At the r²SCAN+U+rVV10 level, Br4 V1 in Cmc2_1 shows a mean atomic volume of 33.4 A^3/atom. Experiment gives Tl3B3S10 (P-1) a volume of 21.79 Å³/atom (diffraction). At the DFT (r2SCAN) level, Tl3B3S10 in P-1 shows a mean atomic volume of 22.5 A^3/atom. Experimentally, Al1 F3 (R-3c) has a volume of 10.90 Å³/atom (diffraction). According to DFT (PBEsol), Al1 F3 in P4_2/mnm has a mean atomic volume of 10.5 A^3/atom. According to r²SCAN+rVV10, Cu2 Li1 Nb1 Se4 in I-4 has a mean atomic volume of 22.3 A^3/atom. According to DFT (PBE), K2 Mn3 S4 in Ibam has a mean atomic volume of 22.8 A^3/atom. At the r²SCAN+rVV10 level, Lu3 Rb3 S4 Te2 in P-3m1 shows a mean atomic volume of 28.7 A^3/atom. Experimentally, K2PtBr6 (Fm-3m) has a volume of 30.80 Å³/atom (diffraction). According to DFT (PBE), cubic K2PtBr6 has a mean atomic volume of 32.9 A^3/atom. At the hybrid DFT (HSE06) level, Ag1 Au2 K1 Se2 in C2/m shows a mean atomic volume of 30.9 A^3/atom. In experiments on F3 Mn1 (C2/c), the volume is 12.55 Å³/atom (diffraction). According to r²SCAN+U, F3 Mn1 in Immm has a mean atomic volume of 12.3 A^3/atom. At the DFT (r2SCAN) level, Ga4 Lu1 V2 in I4/mmm shows a mean atomic volume of 15.7 A^3/atom. According to r²SCAN+U, Cr2 F1 O3 in P1 has a mean atomic volume of 9.9 A^3/atom. At the optB86b-vdW level, Br6 In1 Li3 in C2/m shows a mean atomic volume of 25.1 A^3/atom. At the DFT (r2SCAN) level, Cu1 F8 Ta1 in C2/m shows a mean atomic volume of 13.2 A^3/atom. According to r²SCAN+rVV10, Na1 Ni2 S3 in P-3m1 has a mean atomic volume of 17.8 A^3/atom. According to r²SCANh, Ba3 Hf2 O9 Pb1 in P-3c1 (non-spin-polarized) has a mean atomic volume of 14.8 A^3/atom. At the r²SCAN+rVV10 level, tetradymite-type Bi2Te2Se in R-3m shows a mean atomic volume of 33.1 A^3/atom. In experiments on HgSe (F-43m), the volume is 28.15 Å³/atom (diffraction). According to r²SCAN+rVV10, zincblende HgSe has a mean atomic volume of 29.0 A^3/atom. According to DFT (PBE), Rh15 Sm2 in C2/m has a mean atomic volume of 16.1 A^3/atom. According to DFT (r2SCAN), Ir2 O9 Sr3 in C2 has a mean atomic volume of 12.7 A^3/atom. At the r²SCAN+U level, Pb2TiReO6 in Imma shows a mean atomic volume of 13.8 A^3/atom. At the DFT (r2SCAN) level, RbZn4SbAs2 in R-3m shows a mean atomic volume of 24.1 A^3/atom. In the lab, Co1 F4 Li1 (P21/c) shows a volume of 10.61 Å³/atom (diffraction). At the r²SCAN+U level, Co1 F4 Li1 in P2_1/c shows a mean atomic volume of 10.7 A^3/atom. At the DFT (PBE) level, Fe1 K1 Se2 in C2/c shows a mean atomic volume of 28.2 A^3/atom. According to DFT (r2SCAN), Mn2 Na1 O6 Pr1 in I4/mmm has a mean atomic volume of 10.5 A^3/atom. According to r²SCAN+D4, Ge1 I2 Y2 in R-3m has a mean atomic volume of 33.0 A^3/atom. At the DFT (PBEsol) level, UAsN in P4/nmm shows a mean atomic volume of 17.3 A^3/atom. When Al1 Au4 (P213) is measured, the volume is 16.59 Å³/atom (diffraction). According to DFT (r2SCAN), Al1 Au4 in Im-3m has a mean atomic volume of 19.7 A^3/atom. According to DFT (r2SCAN), Eu4 Ir1 Pt3 in Pmm2 has a mean atomic volume of 23.9 A^3/atom. Experiment gives Ga2Se3 (Cc) a volume of 24.56 Å³/atom (diffraction). According to r²SCAN+rVV10, β-Ga2Se3 has a mean atomic volume of 24.6 A^3/atom. At the DFT (r2SCAN) level, Mg2BeN2 in P21/c shows a mean atomic volume of 9.2 A^3/atom. At the r²SCAN+U level, Mg3Cr2Tc3O12 in R3 shows a mean atomic volume of 10.4 A^3/atom. According to DFT (PBE), VRu2Ir5 in Cmmm has a mean atomic volume of 14.1 A^3/atom.